DFT results

rhombohedral Rb$_3$KSeTe in #160 / WC (remark: doubtful: it includes the strain energy of another functional's geometry) / energy relative to the composition-weighted average of Rb$_4$SeTe and K$_4$SeTe in their R$\bar{3}$m forms 8.527 meV per atom
tetragonal SnAg$_2$CdTe$_4$ in #121 / HSE06 / cell volume per atom 34 Å³/atom
NiB in Cmcm, -1.5% uniaxial strain along [010] / r²SCAN / longest B–neighbour distance in the first coordination sphere 1.778 Å / average transverse strain 0.500 %
cubic AuSr$_2$As in #225 / HSE06 / calculated bandgap 0.8 eV
cubic PdSrF$_6$ in #225, +3% biaxial strain in the (001) plane, other dimensions held / r²SCAN (remark: without LO-TO splitting) / highest phonon wavenumber at q = 0 (without LO–TO splitting) 597 cm⁻¹
Mg2Cd2HgSeTe4 in Cm, -1% biaxial strain in the (010) plane / r²SCAN / strain energy 1.343 meV per atom / mean biaxial stress (tension positive) -0.648 GPa
rhombohedral Ca$_2$AsPS$_6$ in #146, +0.5% biaxial strain in the (0001) plane / HSE06+D3 / strain along the (0001) plane normal -0.188 %
chalcopyrite SnZnN$_2$, -0.5% biaxial strain in the (001) plane / HSE06 / unit cell dimension a 4.725 Å / lattice constant c 9.613 Å / mass per unit volume 6.564 g cm⁻³ / average nearest-neighbour interatomic distance 2.058 Å / minimum distance from N to its nearest neighbors 2.058 Å / longest N–neighbour distance in the first coordination sphere 2.058 Å
orthorhombic WSc$_2$N$_4$ in #70 / PBEsol / hole effective mass (harmonic mean over directions) 0.924 mₑ / modulus of rigidity (Hill average) 57.66 GPa / E$_{Hill}$ 153.5 GPa / ν (Hill average) 0.331 / speed of sound (longitudinal, polycrystalline) 6.087 km/s
tetragonal SnIrSc$_2$ in #123 / LDA / DOS near E$_F$ (about ±0.2 eV) 0.578 states/eV per atom
rhombohedral Sb$_3$GaS$_3$Se$_3$ in #146 / PBEsol (remark: doubtful: the cell is unstable against strain in DFT) / stiffness matrix element C11 49.74 GPa / stiffness matrix element C12 39.74 GPa / stiffness matrix element C13 19.10 GPa / stiffness matrix element C33 29.10 GPa / stiffness matrix element C44 2.28 GPa
KRbS4Sb2 in C2, +0.8% biaxial strain parallel to (001) / r²SCAN / cell volume per atom 32 Å³/atom
orthorhombic GaInGe$_2$O$_7$ in #74 / PBEsol / m$_e$* 0.19 mₑ
MgSnPAs in I212121 / PBEsol / cell volume per atom 26 Å³/atom
monoclinic Bi$_2$Au$_2$K$_3$Cs in #6 / PBEsol / m$_e$* 0.26 mₑ
cubic Co$_4$CuNb in #216 / HSE06 / heat of formation 0.0 eV/atom
tetragonal BeCd$_2$S$_2$Te in #119 / PBEsol / hole effective mass (harmonic mean over directions) 0.444 mₑ / modulus of rigidity (Hill average) 17.64 GPa / E$_{Hill}$ 48.30 GPa / stiffness matrix element C11 94.96 GPa / stiffness matrix element C12 35.13 GPa
rhombohedral NbHf$_2$Se$_6$ in #148 / rev-vdW-DF2 / cell volume per atom 24 Å³/atom
orthorhombic Ag$_2$RbKO$_4$ in #38 / DD-r²SCANH / calculated bandgap 3.7 eV
orthorhombic CrNb$_5$ in #65, -3.6% biaxial strain in the (010) plane, other dimensions held / PBEsol / DOS near E$_F$ (about ±0.2 eV) 1.192 states/eV per atom / strain energy 56.20 meV per atom / mean biaxial stress (tension positive) -16.50 GPa
monoclinic AuAgW$_{10}$ in #12 / HSE06 / calculated bandgap 0.0 eV
hexagonal-diamond Ge, +1.2% biaxial strain in the (11-20) plane / vdW-DF3-opt2 / calculated bandgap 0.0 eV
hexagonal CaO in #194 / PBEsol / cell volume per atom 14 Å³/atom [experimental value: CaO (Fm-3m): volume 13.95 Å³/atom (298 K, diffraction)]
hexagonal LaSiAl in #194, on the lattice of LaGaAl / optPBE-vdW (remark: doubtful) / DOS near E$_F$ (about ±0.2 eV) 0.366 states/eV per atom
cubic TaTl$_3$Te$_4$ in #217 / r²SCAN / heat of formation -0.4 eV/atom
trigonal InPCl$_6$ in #149 / r²SCAN+D3(BJ) (remark: without LO-TO splitting) / highest phonon wavenumber at q = 0 (without LO–TO splitting) 341 cm⁻¹
TaAgGa in P4/nmm / PET-MAD-S 1.6 (machine-learned potential) / cell volume per atom 17 Å³/atom
tetragonal Sc$_2$Rb$_2$F$_4$Br$_3$Cl in #107, -1.5% biaxial strain in the (001) plane / PBEsol / strain energy 4.528 meV per atom / mean biaxial stress (tension positive) -2.061 GPa
β-cristobalite SiO$_2$ in #122 / rigid-ion Morse (force field) (remark: doubtful) / total energy with respect to the P3121 structure 74.01 meV per atom
tetragonal RbIF in #139, on the lattice of CsIF / DD-RSH-CAM / calculated minimum direct band gap 4.797 eV
triclinic InPtNb$_3$Hf in #1 / r²SCAN / mass per unit volume 11.55 g cm⁻³ / average nearest-neighbour interatomic distance 2.832 Å / unit cell dimension a 5.714 Å / b-axis length 5.715 Å / lattice constant c 7.130 Å / ⟨d⟩ from the Pt site to its 14 NNs 3.082 Å
orthorhombic CsHO in #36, on the lattice of FrHO / PBEsol (remark: without LO-TO splitting) / highest phonon wavenumber at q = 0 (without LO–TO splitting) 3365 cm⁻¹